Simulation summary

r2SCAN+D3(BJ) gives fcc Xe a directionally averaged hole effective mass (harmonic mean) of 1.520 m_0.
DFT (r2SCAN) predicts that post-perovskite MgGeO3 (Cmcm) (at 4 GPa) has a directionally averaged hole effective mass (harmonic mean) of 1.672 m_0.
r2SCAN+SOC gives hexagonal SrNiO3 (P63/mmc) (+0.8% biaxial strain in the (11-20) plane) (remark: doubtful) a directionally averaged hole effective mass (harmonic mean) of 3.776 m_0.
r2SCAN+D4 predicts that Ga₂SeS (R3m) has a directionally averaged hole effective mass (harmonic mean) of 0.411 m_0.
mBJ predicts that β-SnSe (-1% [001] uniaxial strain) (remark: doubtful) has a directionally averaged hole effective mass (harmonic mean) of 0.114 m_0. As measured, unstrained SnSe (Pnma) has a hole mass of 0.35 m_e (photoemission).
GLLB-SC predicts that CuPt-ordered Ga₂PAs (under an applied pressure of 1 GPa) has a directionally averaged hole effective mass (harmonic mean) of 0.183 m_0.
DFT-PBEsol predicts that YLuTi2O7 (C2) (remark: doubtful) has a directionally averaged hole effective mass (harmonic mean) of 1.352 m_0.
vdW-DF gives SnReF₆ (tin rhenium fluoride) (R3̄) a directionally averaged hole effective mass (harmonic mean) of 2.641 m_0 and a largest local magnetic moment (spin contribution) of 2.220 Bohr magnetons.
GLLB-SC predicts that ZnAl₂O₄ spinel ((111) biaxial strain, ε = +1.2%) has a directionally averaged hole effective mass (harmonic mean) of 1.090 m_0.
GAM predicts that Li₂HAsS₄ (P1) (fixed Li₂HPS₄ cell) has a directionally averaged hole effective mass (harmonic mean) of 1.679 m_0.
DFT (r2SCAN) gives Zn₂HgSSe₂ (Cmc2₁) a directionally averaged hole effective mass (harmonic mean) of 0.278 m_0.
DFT (r2SCAN) gives Rb₂CdPbTe₄ (rubidium cadmium lead telluride) (I4̄2m) a directionally averaged hole effective mass (harmonic mean) of 0.750 m_0, a GH of 9.15 GPa, a Hill Young's modulus EH of 23.21 GPa, an elastic stiffness c11 of 29.03 GPa and an elastic stiffness c12 of 10.29 GPa.